crystal & space group & system & functional & net magnetization [μ_B/atom] & experiment \\
\hline
FeNiP & P-62m & +1.8% shear strain between [11-20] and [0001] & MS0 & 0.6 & - \\
cubic Hf-Co-Ga compound HfCo$_2$Ga & Fm$\bar{3}$m, No. 225 & - & TPSS & 0.3 & saturation moment per atom 0.15 μB \\